Compound; Symmetry; System; Theory; Remark; Result; experiment
Sn2CuZr; P4/nmm, tetragonal; -; GGA-PBEsol; -; formation energy per atom -0.40 eV per atom; -
AlGaN2; -; film, in (11-20) orientation,, thickness ~8 Å, In replacing the outermost Ga atoms; r²SCAN; -; ionization potential (IP) 5.32 eV; -
Au4SrBaO8; I-4, tetragonal; -; PBE+D3; -; enthalpy of mixing ΔH_mix from the I41/a end members BaAu2O4 and SrAu2O4 5.800 meV atom⁻¹; -
ScNaSe2O6; Pnma, orthorhombic; -; LAK; -; "theoretical largest energy gap near the Fermi level 4.403 eV; theoretical energy gap between occupied and unoccupied states 4.403 eV"; optical gap = 5.5 eV (298 K, UV-vis diffuse reflectance)
indium(III) antimonide (110) surface; -; t_film = 7.0 Å; PET-OMAD-S (machine-learned potential); -; surface energy per unit area 0.44 J m-2; -
In2PAs; P213, cubic; -; PET-OMat-S (machine-learned potential); -; Vickers hardness predicted by an empirical model 3.852 GPa; -
rock-salt sodium bromide; -; -; HSE; -; theoretical bandgap 5.46 eV; band gap = 7.4 eV
hafnium mononitride (10-10) surface; P63/mmc, hexagonal; t_film = 13.6 Å; r²SCAN; doubtful: it includes the strain energy of another functional's geometry; surface energy per unit area 2.29 J m-2; -
ZnMgCl4; C2/m, monoclinic; 2D sheet, 1-layer; DFT-LDA; -; E_vac − E_CBM 3.14 eV; -
Sn3Si; P-4m2; -; GFN1-xTB (tight binding); doubtful: the cell and its end members may not have kept one structure; ΔH_mix from the I41/amd end members Sn and Si -258.7 meV atom⁻¹; -
B2NP (11-20) surface; P3m1, trigonal; t_film = 10.1 Å; GGA-PBE; -; theoretical bandgap 0.44 eV; -
ZrSnS4; Imma; (110) surface, 7.6 Å film; DFT-LDA; -; ionization potential (IP) 6.32 eV; -
Hf2CN; P-3m1; neutral C vacancy, 36-atom cell; r²SCAN; -; average DOS within approximately ±0.4 eV of the Fermi level 0.258 states/eV per atom; -
SnNaN; P63mc, hexagonal; -; GGA-PBEsol; -; theoretical E_g^dir 1.368 eV; -
ZrSSe; C2/m, monoclinic; -; r2SCAN+D3(BJ); -; CBM effective mass 0.63 m_e; -
Cd2AsBr; P3m1, trigonal; -; PET-OMat-S (machine-learned potential); -; atomic volume 33.2 A^3/atom; -